## Ga2AlPAs2 in P3m1, trigonal
HSE06@PBE results
calculated band gap: 1.5 eV

## InAlSeTe in P3m1, sheet, 3 layers
optB88-vdW results
calculated band gap: 0.5 eV

## GaAs, (110)-oriented surface, 10.2 Å thick
HSE06@PBE results
calculated band gap: 1.5 eV
experiment: bulk GaAs (sphalerite, F-43m): band gap 1.43 eV (at Γ)

## Sb2TaNbS8, sheet
PBE results
calculated band gap: 0.0 eV

## Al3In5O12 in P1
HSE06@PBE results
calculated band gap: 3.2 eV

## delta′-Ti2N in I41/amd, tetragonal, (001)-oriented surface, 11.1 Å thick
LDA results
calculated band gap: 0.0 eV

## 4H-SnS2, free-standing 2D crystal, number of layers: 4
HSE06@PBE results
calculated band gap: 2.0 eV
experiment: bulk SnS2 (4-layer polytype, P63mc): band gap 2.22 eV (optical absorption)

## TiMoS4 in Cm, sheet, 1 layer
PBE+D3(BJ) results
calculated band gap: 0.0 eV

## Si, (111)-oriented surface, 6.3 Å film with H-terminated surfaces
PBEsol results
calculated band gap: 1.3 eV
experiment: bulk Si (cubic, Fd-3m): band gap 1.12 eV (298 K)

## Al2AsSb in R3m
HSE06 results
calculated band gap: 1.2 eV

## CrSiTe3 in R-3, rhombohedral, free-standing 2D crystal, number of layers: 2
HSE06 results
remark: doubtful: the step to a band edge, which was taken from another method's bands, may not hold here
calculated band gap: 1.1 eV
experiment: bulk CrSiTe3 (layered rhombohedral R-3): band gap 0.4 eV (single crystal, 300 K, UV-visible absorption)

## As2SSe2 in Cm, monoclinic
LDA results
calculated band gap: 0.6 eV
experiment: As2SSe2 (amorphous): optical gap 1.94 eV

## α-cristobalite GeO2, (001)-oriented surface, 7.3 Å thick
PBE+D3(BJ) results
calculated band gap: 1.9 eV
experiment: bulk GeO2 (rutile, P42/mnm): band gap 4.68 eV (10 K, optical absorption)

## CoAl in C2/m, monoclinic
PBEsol results
calculated band gap: 0.0 eV
experiment: CoAl (Pm-3m): band gap 0 eV (metallic, no gap)

## Te8Se in C2, monoclinic, (100)-oriented surface, 11.1 Å thick
HSE06@PBE results
calculated band gap: 1.0 eV

## GeSi5 in I-4m2, tetragonal
HSE06@PBE results
calculated band gap: 1.1 eV

## ZrMo2O8 in P-3m1, trigonal, free-standing 2D crystal, number of layers: 1
HSE06@PBE results
calculated band gap: 5.1 eV

## Bi2Sb2S3Te3, free-standing 2D crystal
RPBE+D3 results
calculated band gap: 0.7 eV

## VCrCl6, sheet
WC results
calculated band gap: 0.0 eV

## AlSb, (110)-oriented surface, 13.1 Å thick
PBE+D4 results
calculated band gap: 0.7 eV
experiment: bulk AlSb (F-43m): band gap 1.58 eV (indirect)

## TiO2(B), (100)-oriented surface, 11.8 Å thick
PBE results
calculated band gap: 2.8 eV
experiment: TiO2 (TiO2 (B), C2/m): band gap 3.0 eV (n-type)

## Li2TaNbO6 in C2
HSE06 results
calculated band gap: 5.3 eV

## SnCSi4 in P1
r2SCAN results
calculated band gap: 0.2 eV

## SnSi in I-4m2, tetragonal
rSCAN results
calculated band gap: 0.0 eV